Computed values

Calculations on orthorhombic AgLiTe (Pnma, #62) with r2SCAN meta-GGA yield a volume of 22.7 Å³/atom. Calculations on tetragonal In$_{2}$ReZr$_{3}$ (P4/mmm, #123) with r2SCAN meta-GGA yield a volume of 20.9 Å³/atom. Calculations on orthorhombic Ga$_{2}$SrBr$_{5}$Cl (P2$_{1}$2$_{1}$2$_{1}$, #19) with r2SCAN+rVV10 yield a volume of 29.4 Å³/atom. Calculations on NaBr3 (R-3m) with r2SCAN, of the electrons alone, at long wavelengths yield a refractive index of 1.916 and a birefringence of 1.003. Calculations on monoclinic silica (P2$_{1}$, #4) with r2SCAN, of the electrons alone, at long wavelengths yield a birefringence of 0.013 and a refractive index of 1.437. Experiment gives SiO2 (amorphous) a refractive index of 1.458 (visible). Experiment gives SiO2 (quartz, P3121) a size of the birefringence of 0.009 (amethyst quartz). With r2SCAN+rVV10, from the optical spectrum, we obtain for hexagonal TaPbS$_{2}$ (P6$_{3}$/mmc, #194) a plasma energy of the free electrons of 4.67 eV. Calculations on tetragonal Na$_{5}$C$_{2}$N$_{7}$ (I4/mmm, #139) with r2SCAN+rVV10 yield a formation energy of -0.49 eV/atom. Calculations on orthorhombic ordered Rb$_{0.5}$Li$_{0.5}$I (Pna2$_{1}$, #33) with r2SCAN meta-GGA yield a density of 3.46 g/cm³, an energy above competing phases of 34 meV/atom and a cohesive energy of 2.74 eV/atom. With time-dependent r2SCAN, we obtain for hexagonal Ir$_{7}$Tc$_{2}$C (P$\bar{6}$m2, #187) a main peak of electron energy loss by TDDFT of 33.1 eV. With r2SCAN+rVV10, we obtain for tetragonal AuCsI$_{2}$Br (I4/mmm, #139) a net magnetic moment of 0.00 μB/atom. Calculations on orthorhombic AuNaTe (Pnma, #62) with HSE06 with spin-orbit coupling yield an excess of the least direct gap over the band gap by HSE06 with spin-orbit coupling of 0.10 eV and a narrowing of HSE06's band gap by spin-orbit coupling of 0.22 eV. Calculations on hexagonal Ga$_{3}$Rh$_{4}$SrGe$_{3}$ (P$\bar{6}$m2, #187) with r2SCAN, for the best-conducting or the mean polarisation yield an energy of the lowest plasmon for the best-conducting or the mean polarisation of 15.16 eV. With r2SCAN+rVV10, we obtain for monoclinic Ga$_{2}$Sr$_{3}$As$_{4}$ (C2/c, #15) a volume of 26.7 Å³/atom. With r2SCAN meta-GGA, we obtain for tetragonal CuKTe$_{2}$ (P4/nmm, #129) (wavelength: 633, thickness: 10) a yellowness b* of 9, a chroma C* of 14, a share of sunlight that a flat surface absorbs of 42 %, a share of daylight that a film 10 nm thick passes of 84 % and a width of the hyperbolic range of photon energy of 2.00 eV. Calculations on PrN2 (I4/mmm) with a learned potential, quasi-harmonic to first order, on a structure that the potential relaxed and DFT didn't yield a mean linear thermal expansion at 300 K by a learned potential of 14.7 10⁻⁶/K, a mean linear thermal expansion from 300 to 1000 K by a learned potential of 15.8 10⁻⁶/K, a mean Grüneisen parameter at 300 K by a learned potential of 2.32, a thermal pressure coefficient at 300 K by a learned potential of 5.92 MPa/K, a thermal expansion along a at 300 K by a learned potential of 18.0 10⁻⁶/K and a thermal expansion along b at 300 K by a learned potential of 18.0 10⁻⁶/K. Calculations on orthorhombic ordered Hf$_{0.5}$Ti$_{0.5}$Cl$_{2}$ (Pmmn, #59) with r2SCAN+D4 yield a calculated band gap of 0.87 eV. With r2SCAN+rVV10, from the elastic constants, we obtain for the cesium potassium zinc phosphide Cs₂K₂ZnP₂ (R3̄m) a longitudinal sound speed of a polycrystal of 3.01 km/s, a shear sound speed of a polycrystal of 1.65 km/s and a Debye temperature from the elastic constants of 160 K. With r2SCAN meta-GGA, we obtain for triclinic CuTe$_{2}$I (P1, #1) a mean electron effective mass of 0.32 m_e. Calculations on monoclinic rubidium dibromoiodide (P2$_{1}$/m, #11) with r2SCAN meta-GGA yield an electronic permittivity of 3.95. Calculations on cubic InCoLi$_{2}$ (F$\bar{4}$3m, #216) (no spin) with r2SCAN meta-GGA yield a formation energy of 0.08 eV/atom. With isotropic Eliashberg theory in r2SCAN, we obtain for tetragonal Nb$_{4}$Rb$_{2}$O$_{5}$F$_{2}$ (I4/mmm, #139) a superconducting temperature by isotropic Eliashberg theory in r2SCAN of 0.0 K. With r2SCAN meta-GGA, we obtain for quartz-type boron arsenate a strongest infrared line of 895 cm⁻¹, a strength of the strongest infrared line of 2447 km/mol per formula unit, a strength per volume of all the infrared lines of 90.45 km/mol per Å³, a share of the strongest infrared line in the strength of all of 44 % and a highest vibration at Γ, without the longitudinal shift of 1115 cm⁻¹. With r2SCAN, from the optical spectrum, we obtain for tetragonal Au$_{2}$Y (I4/mmm, #139) a plasma energy of the free electrons of 4.89 eV. Calculations on rhombohedral strontium orthoborate (R$\bar{3}$c, #167) with r2SCAN+rVV10 yield a volume of 13.2 Å³/atom. Experiment gives it a volume of 13.48 Å³/atom (diffraction). Calculations on tetragonal tantalum phosphide (I4$_{1}$md, #109) with r2SCAN meta-GGA yield a net magnetic moment of 0.00 μB/atom. With DFT (PBEsol), we obtain for tetragonal CuBaGeF (P4/nmm, #129) (wavelength: 633, thickness: 10) a least plasma energy over polarisations of 0.28 eV, a width of the clear window above the lowest plasmon of 0.00 eV, a reflectance at 633 nm of 40 %, a plasmonic quality −ε1/ε2 at 633 nm of 0.00, a lightness L* of 66 and a redness a* of 9. Calculations on hexagonal SnNiNb (P6$_{3}$/mmc, #194) with r2SCAN meta-GGA yield a density of 9.18 g/cm³, a cohesive energy of 4.95 eV/atom and a states at Fermi level of 0.683 per eV per atom. Calculations on SrSnO3 (R-3c) with r2SCAN, of the electrons alone, at long wavelengths yield a refractive index of 1.991 and a birefringence of 0.024. With r2SCAN meta-GGA, we obtain for orthorhombic TlCa$_{2}$N (Cmcm, #63) a calculated band gap of 0.00 eV. With r2SCAN meta-GGA, we obtain for monoclinic thulium(III) sulfide (P2$_{1}$/m, #11) a volume of 22.1 Å³/atom. Measurements on Tm2S3 (P21/m) find a volume of 22.46 Å³/atom (diffraction). With r2SCAN+rVV10, we obtain for MgTe3 (Im-3m) a net magnetic moment of 0.00 μB/atom. Calculations on hexagonal Zn$_{2}$Sr (P6$_{3}$/mmc, #194) with r2SCAN meta-GGA yield a share of sunlight that a flat surface absorbs of 34 %, a plasmonic quality −ε1/ε2 at 300 nm of 0.56, a reflectance at 300 nm of 48 %, a transmittance of daylight through a film 10 nm thick of 24 % and a contrast of the reflectance between polarisations at 300 nm of 3 points.